Computed values

1. trigonal Au$_{3}$Ag$_{3}$In$_{2}$ intermetallic (space group P3m1), (11-20) surface plane, d$_{slab}$ = 7.4 Å: WC work function 4.20 eV
2. Y2CI2 (space group P-3m1), sheet, 3 layers: LDA calculated band gap 0.37 eV
3. orthorhombic Nb$_{2}$Pt$_{3}$ intermetallic (space group Immm), (001) surface plane, d$_{slab}$ = 21.2 Å: rev-vdW-DF2 calculated band gap 0.00 eV
4. monoclinic EuCa$_{3}$Ge$_{2}$As$_{4}$ (space group Cm): PBEsol density of states within about 0.4 eV of the Fermi level 0.719 states/eV per atom, spin polarisation near the Fermi level 86.67 %, largest spin moment on one atom 6.555 μB, energy of mixing from Ca2GeAs2 and Eu2GeAs2 in the Cmc21 structure 4.516 meV/atom
5. triclinic BaAgF$_{5}$ (barium silver fluoride) (space group P-1): SevenNet-l3i5 (machine-learned potential) energy of formation -2.32 eV per atom
6. tetragonal Pd$_{2}$CuSn intermetallic (space group P4/mmm): TM density of states within about 0.4 eV of the Fermi level 0.396 states/eV per atom
7. orthorhombic ZrTiN (zirconium titanium nitride) (space group Pmn2$_{1}$), (100) surface plane, d$_{slab}$ = 7.9 Å: r2SCAN work function 3.03 eV
8. trigonal HfNbTe$_{4}$ (hafnium niobium telluride) (space group P-3m1): r2SCAN+D3(BJ) density of states within about 0.4 eV of the Fermi level 0.435 states/eV per atom
9. Ga2AlInP3As (space group #8): PET-OMat-S+D3(BJ) (machine-learned potential) volume 22.1 Å³ per atom
10. tetragonal AgAl$_{3}$ intermetallic (space group P4/nmm), (101) surface plane, d$_{slab}$ = 11.3 Å: HSE06 calculated band gap 0.00 eV
11. monoclinic ordered Hg$_{0.4}$Zn$_{0.6}$Te (space group Cm): Stillinger-Weber (force field) (remark: without LO-TO splitting) top optical phonon 270 cm⁻¹
12. monoclinic SrTa$_{2}$V$_{2}$O$_{11}$ (strontium tantalum vanadium oxide) (space group Cm), Zr substituting for vanadium (site 2 of 2), 1 of 4 replaced: r2SCAN+D3(BJ)-ATM (remark: doubtful: the cell isn't fully relaxed) substitution energy 0.42 eV
13. trigonal SiTe (space group P-3m1), isolated sheet, N = 4 layers: HSE06 work function 3.76 eV
14. monoclinic Sb$_{3}$AsTe$_{3}$ (space group C2/m), neutral Sb monovacancy (site 1 of 3), supercell size: 42 atoms, reference: pure elements: PET-OMAD-S (machine-learned potential) (remark: doubtful: it includes the strain energy of another functional's geometry) defect formation energy 1.05 eV
15. triclinic Sr$_{2}$CrN$_{3}$ (strontium chromium nitride) (space group P-1), (001) surface plane, d$_{slab}$ = 6.0 Å: CHGNet 0.3.0 (machine-learned potential) surface energy 0.39 J/m²
16. cubic Co$_{3}$Ga intermetallic (space group Fm-3m), Ni substituting for Co (next to 8 Co), 1 of 24 replaced: GAM density of states within about 0.4 eV of the Fermi level 1.190 states/eV per atom, spin polarisation near the Fermi level -69.96 %, net spin moment of the cell 35.72 μB, largest spin moment on one atom 1.941 μB
17. tetragonal SrRuZnP (strontium ruthenium zinc phosphide) (space group P4/nmm), neutral Ru monovacancy, supercell size: 32 atoms, reference: pure elements: r2SCAN defect formation energy 2.01 eV
18. trigonal IrPt$_{2}$ intermetallic (space group P-3m1): r2SCAN lattice constant a 2.778 Å, lattice constant c 6.698 Å
19. monoclinic Cu$_{2}$Li$_{2}$TeO$_{6}$ (space group C2/m), neutral interstitial Xe atom, supercell size: 33 atoms, reference: pure elements: PBEsol defect formation energy 5.44 eV
20. rhombohedral VCoSi (vanadium cobalt silicide) (space group R-3m), (11-20) surface plane, d$_{slab}$ = 7.5 Å: r2SCAN (remark: doubtful) net moment 0.33 μB per atom
21. tetragonal CaGa$_{4}$ intermetallic (space group I4/mmm), Na substituting for Ca, 1 of 9 replaced: BEEF-vdW (remark: doubtful) density of states within about 0.4 eV of the Fermi level 0.259 states/eV per atom
22. monoclinic Ga$_{3}$In$_{2}$As$_{3}$Sb$_{2}$ (space group Cm): HSE06 calculated smallest direct gap 0.356 eV
23. rhombohedral SnGeIn$_{4}$Se$_{8}$ (space group R3m): EV93 density of states within about 0.4 eV of the Fermi level 0.232 states/eV per atom
24. BaBi2O6 (space group P-31m), (11-20) surface, 11.2 Å film: PBEsol calculated smallest direct gap 1.074 eV [expt.: bulk BaBi2O6 (P-31m): band gap = 2.6 eV (powder, 295 K, diffuse reflectance)]